DFT-r2SCAN gives tetragonal Nb$_{2}$Mn in I4/mmm a logarithmic moment ω$_{log}$ of the Eliashberg spectral function at the r2SCAN level of 21.3 meV and a r2SCAN-calculated λ × mean-squared phonon energy of 148 meV².
PET-MAD, harmonic, on a structure that the potential relaxed and DFT didn't predicts that Ge2Te in Cmcm has a minimum optical mode frequency at Γ from a machine-learning force field (MLFF, imaginary modes negative) of 39 1/cm, a maximum phonon frequency at Γ from a machine-learned interatomic potential (no NAC) of 278 1/cm, a lowest vibrational wavenumber among modes that double the unit cell (machine-learned force field, negative when imaginary) of 14 1/cm, a most negative phonon frequency (MLIP, 0 if no imaginary modes) of 0 1/cm, a phonon ω$_{max}$ (MLIP) of 278 1/cm and a ⟨ω$_{ph}$⟩ (ML potential) of 150 1/cm.
self-consistent phonons (a learned potential corrected by r2SCAN, on DFT's structure as the potential relaxed it when warm) gives cubic SmS in Fm$\bar{3}$m (temperature: 300) a lowest static phonon frequency in the supercell at 300 K (SCPH, r2SCAN-corrected potential) of 32 1/cm, a static frequency of the softest cell-doubling mode at 300 K (SCPH, r2SCAN-corrected potential) of 80 1/cm, a static frequency of the lowest-lying zone-centre optic mode at 300 K by SCPH with an interatomic potential corrected to the r2SCAN level of 263 1/cm, a σ^A (300 K, SCPH, r²SCAN-corrected MLIP, incl. zero-point motion) of 0.20, a volume at 300 K from SCPH with an r2SCAN-corrected machine-learned potential of 22.88 Å³ per atom and a vibrational free energy at 300 K from SCPH with an r2SCAN-corrected potential of -21.0 meV per atom. Experiment gives SmS (Fm-3m) a volume of 23.15 Å³/atom (diffraction).
DFT-r2SCAN predicts that monoclinic BaTi$_{2}$Se$_{5}$ in Cm has a calculated bandgap of 0.00 eV.
r2SCAN+U predicts that monoclinic RbSrFe$_{3}$O$_{6}$ in P2$_{1}$ has a ρ$_{calc}$ of 3.62 g/cm3 and a signed distance to the hull of all other phases (positive above) of 51 meV per atom.
DFT-r2SCAN gives orthorhombic Y$_{5}$Co$_{22}$Al$_{3}$ in Cmmm an E$_{f}$ of -0.17 eV per atom.
r2SCAN+rVV10 predicts that the (010) surface of GeTe in Cmcm has a vacuum work function of 4.53 eV. As measured, GeTe (R3m) has a work function of 4.8 eV (2e+20 carriers per cm³, p-type, from Al-Al2O3-GeTe junction, tunnelling).
DFT-r2SCAN predicts that trigonal NiPd$_{5}$ in P$\bar{3}$m1 has a max. atomic moment of 1.14 Bohr magnetons, a saturation magnetisation μ_0M_s of 0.37 T, an abs(P(E$_{F}$)) of 64 % and an energy by which FM order is favored over the best competing order of 8 meV per magnetic atom.
DFT-r2SCAN predicts that tetragonal TaRe$_{2}$C in I4/mmm has a shear modulus of 178 GPa and a Young's modulus of 456 GPa.
DFT-r2SCAN gives the (02-21) surface of Co3CuBeSi3 in R3 (no spin) a surface energy γ of 2.20 J/m².
DFT-r2SCAN gives orthorhombic Ti$_{2}$RuSi in Pmmn an E$_{f}$ of -0.67 eV per atom.
r2SCAN+U gives monoclinic AlVO$_{3}$ in C2/c a shear modulus of 83 GPa and a Young's modulus of 218 GPa.